DFT results

| Formula | Symmetry | System | Method | Theoretical band gap [eV] | experiment |
|---|---|---|---|---|---|
| Si5 Sn1 | P3m1, #156 | -2.4% biaxial strain in the (0001) plane | TPSS | 0.00 | - |
| In3Ga3P4Sb2 | P3m1 | - | TPSS | 0.00 | - |
| calcite-type magnesium carbonate | - | - | PBE0 | 7.90 | - |
| wurtzite tin carbide | - | - | HSE06@PBE | 1.76 | - |
| AlVO2Se2 | P-6m2 | - | PBE+D3(BJ) | 0.00 | - |
| zinc-blende CdS | F-43m | -1% uniaxial strain along [111] | HSE | 1.73 | unstrained CdS (sphalerite, F-43m): band gap = 2.42 eV (298 K) |
| AgAlS2 | P3m1 | -1% uniaxial strain along [1-100] | r²SCAN | 2.29 | unstrained AgAlS2 (chalcopyrite, I-42d): band gap = 3.13 eV |
| otavite (CdCO3) | R-3c | - | PBE0@PBE | 5.18 | - |
| NaNbS3 | R3c | - | r²SCAN | 1.17 | - |
| hafnium germanate | Pmmn, #59 | - | GGA-PBEsol | 1.18 | - |
| ordered In₀.₅Ga₀.₅N | P3m1, #156 | +1% uniaxial strain along [0001], other dimensions held | revPBE | 0.26 | In0.5Ga0.5N (alloy, wurtzite, P63mc): band gap = 1.75 eV (film, 295 K, optical absorption) |
| AlB2-type niobium diboride | - | +2% uniaxial strain along [0001] | GGA-PBEsol | 0.00 | unstrained NbB2 (AlB2 type, P6/mmm): band gap = 0 eV (a metal, no gap) |
| Ba2ZnMoO6 | Fm-3m | at 16 GPa | GGA-PBEsol | 2.02 | - |
| La1 P1 Pb2 S6 | C2/m, #12 | - | rSCAN | 0.00 | - |
| SrTiO3 | Amm2 | - | DFT-LDA | 1.84 | SrTiO3 (perovskite): band gap = 3.2 eV (n-type anode, band-gap light photon energy) |
| Au1 Bi1 In1 Pd1 | F-43m, #216 | - | r2SCAN+rVV10 | 0.00 | - |